Calculated properties

VNbC [P3m1] (same cell size and shape as TaNbC) was studied in PBEsol, where its bulk modulus equals 124 GPa.
Within PBE+D3(BJ), brucite MgH2O2 [P-3m1] is found to have a bulk modulus of 57 GPa. In the lab, MgH2O2 (P-3m1) shows a bulk modulus of 42 GPa (quasi-hydrostatic compression).
ZrHf3N4 [Pm-3m] was studied in PET-OMAD-S (machine-learned potential), where its bulk modulus equals 263 GPa.
Within LDA, MoRu2Al [Fm-3m] is found to have a bulk modulus of 279 GPa.
Within PBEsol, B1 CdS is found to have a bulk modulus of 84 GPa. Experimentally, CdS (P63mc) has a bulk modulus of 62 GPa.
Within PBEsol, LaCd [R-3m] is found to have a bulk modulus of 50 GPa.
Within PET-OMAD-S (machine-learned potential), MgCdBeS3 [P3m1] is found to have a bulk modulus of 64 GPa.
akimotoite (MgSiO3) [R-3] was studied in PBEsol, where its bulk modulus equals 202 GPa. In the lab, MgSiO3 (R-3) shows a bulk modulus of 212 GPa (ilmenite, Brillouin scattering).
Within PBEsol, BPS4 [I-4] is found to have a bulk modulus of 39 GPa.
LuCu2Si2 [I4/mmm] was studied in PET-OMAD-S (machine-learned potential), where its bulk modulus equals 118 GPa.
Within PBE, hcp Zn [P63/mmc] is found to have a bulk modulus of 67 GPa. When it is measured, the bulk modulus is 72 GPa (293 K).
Within PBEsol, Zr2HfCN2 [P-3m1] is found to have a bulk modulus of 257 GPa.
Li2AgPb [F-43m] was studied in PBEsol, where its bulk modulus equals 48 GPa.
Within PBEsol, NbSiC2 [P-4m2] is found to have a bulk modulus of 209 GPa.
Within PBE, rock-salt LiCl [Fm-3m] (at 7.5 GPa) is found to have a bulk modulus of 61 GPa. Measurements on LiCl (Fm-3m) at ambient pressure find a bulk modulus of 29.8 GPa.
Within PBE, Hg4TeSe3 [P-43m] is found to have a bulk modulus of 40 GPa.
Ga2AlP2Sb [I-4m2] was studied in LDA, where its bulk modulus equals 78 GPa.
Within PBEsol, InB3P4 [P-4m2] is found to have a bulk modulus of 130 GPa.
Mo2IrCu [Pmm2] was studied in PBEsol, where its bulk modulus equals 285 GPa.
Within PBE, Pt [Fm-3m] is found to have a bulk modulus of 250 GPa. Experimentally, it has a bulk modulus of 278.3 GPa (300 K).
Ga2AlNAs2 [I-4m2] was studied in PBEsol, where its bulk modulus equals 91 GPa.
rock-salt SnTe was studied in PBEsol, where its bulk modulus equals 48 GPa. Measurements on it find a bulk modulus of 43.5 GPa (cubic, 300 K).
Within PBE, NaCl-type RbBr (at a pressure of 3 GPa) is found to have a bulk modulus of 26 GPa. Experiment gives RbBr (rocksalt, Fm-3m) at ambient pressure a bulk modulus of 13 GPa (293 K).
rock-salt CsF [Fm-3m] (at 3 GPa) was studied in PBE, where its bulk modulus equals 35 GPa. In experiments on CsF (Fm-3m) at ambient pressure, the bulk modulus is 25 GPa.
Within PET-OMAD-S (machine-learned potential), alpha-W is found to have a bulk modulus of 295 GPa. In experiments on it, the bulk modulus is 312 GPa.
Within PBEsol, zinc-blende AlP (biaxial ε_∥ = +1%, (001) plane) is found to have a bulk modulus of 84 GPa. When unstrained AlP (F-43m) is measured, the bulk modulus is 95 GPa.
Mg2Si [Fm-3m] (-1.5% uniaxial strain along [001]) was studied in PBEsol, where its bulk modulus equals 59 GPa. As measured, unstrained Mg2Si (Fm-3m) has a bulk modulus of 55 GPa.
Within PBEsol, B1 SrO is found to have a bulk modulus of 94 GPa. In the lab, it shows a bulk modulus of 91.2 GPa.
γ''-NbNi3 [I4/mmm] was studied in PET-OMAD-S (machine-learned potential), where its bulk modulus equals 211 GPa.
Within PBE, ZrTaGe2 [R-3m] is found to have a bulk modulus of 130 GPa.
Nb [Im-3m] (at a pressure of 1.5 GPa) was studied in PET-OMAD-S (machine-learned potential), where its bulk modulus equals 152 GPa. When Nb (Im-3m) at ambient pressure is measured, the bulk modulus is 170.2 GPa (300 K).
CdZnSSe [P3m1] (on the lattice of HgZnSSe) was studied in LDA, where its bulk modulus equals 62 GPa.